GGA-PBE gives Li$_2$NbBiO$_6$ (lithium niobium bismuth oxide) (space group R$\bar{3}$) ((0001) in-plane biaxial strain of +0.75%) a lattice constant a of 5.305 Å, a lattice constant c of 14.37 Å, a density of 5.856 g/cm³, a mean distance to the nearest neighbour of 1.999 Å, a shortest distance from O to its first shell of neighbours of 1.981 Å and a longest distance from O to its first shell of neighbours of 2.140 Å.

DFT-LDA predicts that GeSc$_2$Te$_4$ (space group I$\bar{4}$m2) (4 GPa) has a lattice constant a of 5.661 Å, a lattice constant c of 11.19 Å, a density of 6.231 g/cm³ and a mean distance to the nearest neighbour of 2.806 Å.

GGA-PBEsol gives the Co-Ni-Cu compound CoNi$_4$Cu$_5$ (space group P$\bar{6}$m2) ((0001) in-plane biaxial strain of -1.5%) a lattice constant a of 2.429 Å, a lattice constant c of 20.74 Å, a density of 9.583 g/cm³, a mean distance to the nearest neighbour of 2.429 Å, a shortest distance from Cu to its first shell of neighbours of 2.429 Å and a longest distance from Cu to its first shell of neighbours of 2.523 Å.

GGA-PBE gives SnReO$_5$ (tin rhenium oxide) (space group I4mm) (1.5 GPa) a lattice constant a of 5.457 Å, a lattice constant c of 8.314 Å, a density of 5.163 g/cm³, a mean distance to the nearest neighbour of 1.857 Å and a mean distance from the Re site to its 5 nearest neighbours of 1.831 Å.

r²SCAN predicts that LuYIn2O6 (space group P3m1) (at 9 GPa) has a lattice constant a of 3.510 Å, a lattice constant c of 11.32 Å, a density of 8.099 g/cm³, a mean distance to the nearest neighbour of 2.180 Å and a mean distance from the Lu site to its 7 nearest neighbours of 2.281 Å.

r²SCAN gives CaNb$_2$O$_6$ (calcium niobium oxide) (space group P4$_2$/mnm) ((001) in-plane biaxial strain of -1.2%) a lattice constant a of 4.814 Å, a lattice constant c of 9.651 Å, a density of 4.780 g/cm³, a mean distance to the nearest neighbour of 2.004 Å, a shortest distance from Nb to its first shell of neighbours of 1.971 Å and a longest distance from Nb to its first shell of neighbours of 2.001 Å. Measurements on unstrained CaNb2O6 (orthorhombic, Pbcn) find a density of 4.78 g/cm³ (single crystal, X-ray density, X-ray diffraction).

GGA-PBE gives TaNbCN (space group P3m1) (uniaxial strain ε = +1% along [1$\bar{1}$00]) a lattice constant a of 3.026 Å, a lattice constant c of 5.743 Å, a density of 11.01 g/cm³, a mean distance to the nearest neighbour of 2.247 Å, a shortest distance from C to its first shell of neighbours of 2.242 Å and a longest distance from C to its first shell of neighbours of 2.253 Å.

DFT-LDA gives Sn2GeTe3 (space group P-3m1) a lattice constant a of 4.272 Å, a lattice constant c of 10.75 Å, a density of 6.769 g/cm³, a mean distance to the nearest neighbour of 3.024 Å, a shortest distance from Te to its first shell of neighbours of 2.951 Å and a longest distance from Te to its first shell of neighbours of 3.103 Å.

GGA-PBE predicts that AgCuHgI4 (space group P222) (+0.8% biaxial strain in the (100) plane) has a lattice constant a of 6.216 Å, a lattice constant b of 6.473 Å, a lattice constant c of 6.589 Å, a density of 5.510 g/cm³, a mean distance to the nearest neighbour of 2.705 Å and a shortest distance from Cu to its first shell of neighbours of 2.636 Å.

r²SCAN+D3(BJ) predicts that 2H-NbSe$_2$ ((0001) in-plane biaxial strain of -1%) has a lattice constant a of 3.425 Å, a lattice constant c of 12.63 Å, a density of 6.490 g/cm³, a mean distance to the nearest neighbour of 2.589 Å, a shortest distance from Se to its first shell of neighbours of 2.589 Å and a longest distance from Se to its first shell of neighbours of 2.589 Å. Measurements on unstrained NbSe2 (2H (C27), P63/mmc) find a = 3.44 Å. Measurements on unstrained NbSe2 (2H, P63/mmc) find a density of 6.3 g/cm³.

r²SCAN predicts that YCl3 (space group P63/m) (at 2 GPa) has a lattice constant a of 7.255 Å, a lattice constant c of 4.008 Å, a density of 3.549 g/cm³, a mean distance to the nearest neighbour of 2.772 Å, a shortest distance from Y to its first shell of neighbours of 2.772 Å and a longest distance from Y to its first shell of neighbours of 2.883 Å. Measurements on YCl3 (monoclinic, C2/m) at ambient pressure find a density of 2.61 g/cm³ (298 K, X-ray density).

GGA-PBEsol gives InGa$_2$As$_2$Sb (space group Imm2) ((001) in-plane biaxial strain of -1%) a lattice constant a of 4.149 Å, a lattice constant b of 12.54 Å, a lattice constant c of 6.000 Å, a density of 5.597 g/cm³, a mean distance to the nearest neighbour of 2.509 Å and a shortest distance from Sb to its first shell of neighbours of 2.627 Å.

GGA-PBEsol gives Ga$_2$NAs (space group P3m1) ((0001) in-plane biaxial strain of +2.4%) a lattice constant a of 3.657 Å, a lattice constant c of 5.955 Å, a density of 5.499 g/cm³, a mean distance to the nearest neighbour of 2.106 Å, a shortest distance from N to its first shell of neighbours of 1.948 Å and a longest distance from N to its first shell of neighbours of 2.168 Å.

GGA-PBE gives ordered Sn$_{0.5}$Si$_{0.5}$O$_2$ (space group Cmmm) a lattice constant a of 6.331 Å, a lattice constant b of 6.503 Å, a lattice constant c of 2.978 Å, a density of 5.711 g/cm³, a mean distance to the nearest neighbour of 1.858 Å and a shortest distance from Si to its first shell of neighbours of 1.785 Å.

GGA-PBE gives CaAl$_2$CGe (space group P3m1) a lattice constant a of 3.852 Å.

GGA-PBEsol gives CrB4 (space group Immm) (+2% biaxial strain in the (010) plane) a lattice constant a of 2.887 Å, a lattice constant b of 4.684 Å, a lattice constant c of 5.576 Å, a density of 4.195 g/cm³, a mean distance to the nearest neighbour of 1.831 Å and a shortest distance from B to its first shell of neighbours of 1.759 Å. When CrB4 (Immm) is measured, a = 2.872, b = 4.748, c = 5.486 Å (293 K, diffraction, on the paper's own axes). When unstrained CrB4 (Pnnm) is measured, the density is 4.25 g/cm³ (theoretical density).

r²SCAN gives Na$_4$FeO$_3$ (sodium iron oxide) (space group Cc) (uniaxial strain ε = -1% along [001]) a lattice constant a of 10.84 Å, a lattice constant b of 5.771 Å, a lattice constant c of 8.109 Å, a density of 2.801 g/cm³, a mean distance to the nearest neighbour of 2.071 Å and a shortest distance from Fe to its first shell of neighbours of 1.859 Å. Experimentally, Na4FeO3 (Cc) has a = 10.967, b = 5.82, c = 8.224 Å (diffraction, on the paper's own axes). Experimentally, unstrained Na4FeO3 (Cc) has a density of 2.75 g/cm³ (single crystal).

GGA-PBEsol gives ordered Hf$_{0.2}$Zr$_{0.8}$O$_2$ (space group I4/m) ((001) in-plane biaxial strain of +1.5%) a lattice constant a of 8.117 Å, a lattice constant c of 5.030 Å, a density of 7.049 g/cm³, a mean distance to the nearest neighbour of 2.201 Å, a shortest distance from O to its first shell of neighbours of 2.196 Å and a longest distance from O to its first shell of neighbours of 2.214 Å.

GGA-PBEsol gives Ta5Ni (space group Cmmm) (at 7.5 GPa) a lattice constant a of 3.270 Å, a lattice constant b of 13.10 Å, a lattice constant c of 4.473 Å, a density of 16.70 g/cm³, a mean distance to the nearest neighbour of 2.685 Å and a mean distance from the Ta site to its 14 nearest neighbours of 2.936 Å.

GGA-PBEsol predicts that ordered NiGe$_{0.25}$Si$_{0.75}$ (space group R3) ((0001) in-plane biaxial strain of +1.5%) has a lattice constant a of 6.459 Å, a lattice constant c of 7.772 Å, a density of 6.950 g/cm³, a mean distance to the nearest neighbour of 2.369 Å, a shortest distance from Si to its first shell of neighbours of 2.361 Å and a longest distance from Si to its first shell of neighbours of 2.820 Å.

r²SCAN predicts that Ge6SeTe5 (space group Cm) has a lattice constant a of 7.739 Å, a lattice constant b of 4.150 Å, a lattice constant c of 20.41 Å, a density of 5.846 g/cm³, a mean distance to the nearest neighbour of 2.760 Å and a β of the conventional cell of 92.80 °.

GGA-PBEsol gives orthorhombic Ba$_2$SiO$_4$ (2 GPa) a lattice constant a of 7.453 Å, a lattice constant b of 5.716 Å, a lattice constant c of 10.11 Å, a density of 5.653 g/cm³, a mean distance to the nearest neighbour of 1.926 Å and a shortest distance from Ba to its first shell of neighbours of 2.624 Å. When Ba2SiO4 (Pnma) is measured, a = 7.513, b = 5.772, c = 10.225 Å (diffraction, on the paper's own axes). When Ba2SiO4 (Pnma) at ambient pressure is measured, the density is 5.48 g/cm³ (Eu2+-activated phosphor).

GGA-PBEsol predicts that InGa$_5$P$_3$As$_3$ (space group Pm) (uniaxial strain ε = +1% along [001]) has a lattice constant a of 5.579 Å, a lattice constant b of 3.963 Å, a lattice constant c of 12.08 Å, a density of 4.856 g/cm³, a mean distance to the nearest neighbour of 2.402 Å and a shortest distance from Ga to its first shell of neighbours of 2.359 Å.

r²SCAN gives SnZnSi$_2$O$_6$ (space group C2/c) ((100) in-plane biaxial strain of +2.25%) a lattice constant a of 10.72 Å, a lattice constant b of 9.827 Å, a lattice constant c of 5.563 Å, a density of 4.081 g/cm³, a mean distance to the nearest neighbour of 1.711 Å and a shortest distance from Si to its first shell of neighbours of 1.613 Å.